DFT results

Within DFT-LDA, trigonal Ga$_{6}$AsN$_{5}$ in P31m, No. 157 (remark: doubtful: it includes the strain energy of another functional's geometry) is found to have a formation energy of -0.6 eV atom⁻¹.
Within DFT (PBE), SrRuSe3 in Pm-3m is found to have an average DOS within approximately ±0.2 eV of the Fermi level of 1.863 states/eV per atom.
Within DFT (PBEsol), KBiHf2O6 in Amm2 is found to have an electron band mass of 1.07 m0.
Within DFT (PBEsol), tetragonal Ga$_{4}$NPAs$_{2}$ in I-4, No. 82 (biaxially strained by +1% in the (001) plane) is found to have a hole conductivity effective mass (directional harmonic mean) of 0.109 m0, a total energy per atom referenced to zero strain of 1.569 meV/atom and an average in-plane normal stress (+ tensile, − compressive) of 2.116 GPa.
Within DFT (r2SCAN), orthorhombic W$_{3}$MoSi$_{8}$ in Cmmm, No. 65 (biaxially strained by -0.5% in the (100) plane) is found to have an a of 4.547 Å, a lattice constant b of 7.769 Å, a unit cell dimension c of 9.040 Å, a theoretical density of 9.069 g/cm³, a mean NN distance of 2.577 Å and a shortest W–neighbor distance in the first coordination shell of 2.595 Å.
rutile HfO$_{2}$ was studied in HSEsol, where its calculated minimum direct band gap equals 5.545 eV. In experiments on HfO2 (monoclinic, P21/c), the smallest direct gap is 5.61 eV (powder, 300 K, diffuse reflectance).
Within DFT (PBE), Mg3P2 in Pn-3m is found to have a calculated band gap of 1.1 eV. Measurements on Mg3P2 (Ia-3) find a band gap of 1.6 eV (approximate value).
monoclinic FeCoPt in C2/m, No. 12 (biaxially strained by +3% in the (100) plane) was studied in DFT (PBEsol) (remark: doubtful), where its total energy per atom referenced to zero strain equals 25.78 meV/atom.
Within GW (G0W0 from PBEsol), orthorhombic Ga$_{2}$AlSbAs$_{2}$ in Imm2, No. 44 is found to have a calculated minimum direct band gap of 1.184 eV.
Within optB88-vdW, InGaSeTe in P4mm (remark: doubtful: the k-mesh, or the interpolation on it, may be too coarse) is found to have an average DOS within approximately ±0.2 eV of the Fermi level of 0.439 states/eV per atom.
orthorhombic TiMo in Cmmm, No. 65 (ε_[010] = +1%, uniaxial) was studied in EAM (force field) (remark: doubtful: it relaxed to a cell whose proportions differ from the given one's by over 8%), where its lowest optical phonon frequency at Γ (imaginary shown as negative) equals 108.4 1/cm.
Ag2InSn in P3m1 was studied in DFT-LDA (remark: doubtful), where its average DOS within approximately ±0.2 eV of the Fermi level equals 0.322 states/eV per atom.